formula, symmetry, case, method, volume [Å³/atom], lab value
argutite (germanium(IV) oxide), -, +1.6% uniaxial strain along [110], rigid-ion Morse (force field), 9.5, unstrained GeO2 (P42/mnm): volume 9.23 Å³/atom (diffraction)
CaCuRuGe2, I-4m2, -, HSE06 hybrid DFT, 17.6, -
2H-copper aluminum dioxide, -, -0.8% biaxial strain in the (10-10) plane, rigid-ion Morse (force field), 9.7, unstrained CuAlO2 (P63/mmc): volume 9.99 Å³/atom (diffraction)
Sr₉P₅N, Cm, -, PBE0, 30.6, -
BaSe₃ (barium triselenide), Pc, -, DFT (PBEsol), 30.3, BaSe3 (P-421m): volume 28.15 Å³/atom (diffraction)
BeZn₃Se₄, I4̄2m, -, vdW-DF3-opt2, 21.2, -
Cs₂Al₂As₂S, C2/m, -, DFT (PBEsol), 28.7, -
Nb4CN, P-3m1, -, SevenNet-l3i5 (machine-learned potential), 14.2, -
YNiInSi₂, I4̄m2, -, optB86b-vdW, 17.6, -
Nb₄Pt, I4/m, -, PET-OMat-S (machine-learned potential), 17.7, -
Hf₂TaAl, P4/mmm, -, DFT (PBEsol), 18.8, -
SnMo₂S₅Se, Cm, -2% biaxial strain in the (001) plane, rVV10, 20.7, -
W₃V, P4/mmm, -, r2SCAN meta-GGA, 15.3, -
Ga3AlP4, I-42m, -, PET-OMat-S (machine-learned potential), 20.9, -
Mn₃Pb, P6₃/mmc, -, r²SCAN+rVV10, 17.7, -
BiO2, C2/c, -1.6% uniaxial strain along [100], r2SCAN meta-GGA, 14.2, unstrained BiO2 (C2/c): volume 13.98 Å³/atom (diffraction)
Sc2AlN3, I4/mmm, +1.5% uniaxial strain along [001], r2SCAN meta-GGA, 10.6, -
Sc₂ZrO, P6₃/mmc, -, HSE06 hybrid DFT, 17.4, -
CaRh₃SnGe, P6̄m2, -, HSE06 hybrid DFT, 18.4, -
CsAcTeSe, R3m, +0.5% uniaxial strain along [11-20], MACE-MPA-0 (machine-learned potential), 43.8, -
HfMoTi₂N₄, Pmm2, -, DFT (PBEsol), 9.9, -
Ti₃Mo, P4/nmm, -, HSE06 hybrid DFT, 16.7, -
Cu₂HgGeS₂Te₂, Fmm2, -, PET-MAD-S 1.6 (machine-learned potential), 24.2, -
Cd4SeTe3, Cmmm, -, r2SCAN meta-GGA, 26.9, -
Ta₅Ru, Cmmm, +3% uniaxial strain along [100], r2SCAN meta-GGA, 17.3, -
CdHgZn₂Te₄, P4̄2m, -, DFT (PBEsol), 31.0, -
In4Al3Sb3As4, R3m, -, PET-OMat-S (machine-learned potential), 29.7, -
Na3TlI4, Cmmm, -, r2SCAN meta-GGA, 36.6, -
zinc orthosilicate-III, Pnma, -, rigid-ion Morse (force field), 12.1, Zn2SiO4 (R-3): volume 12.42 Å³/atom (diffraction)
ScAlN₂, P4/mmm, at 4.5 GPa, HSE06 hybrid DFT, 9.8, -
PtAl4, R-3m, -, DFT-LDA, 15.5, -
2H-AuAlO₂, P6₃/mmc, -, MS0, 11.0, -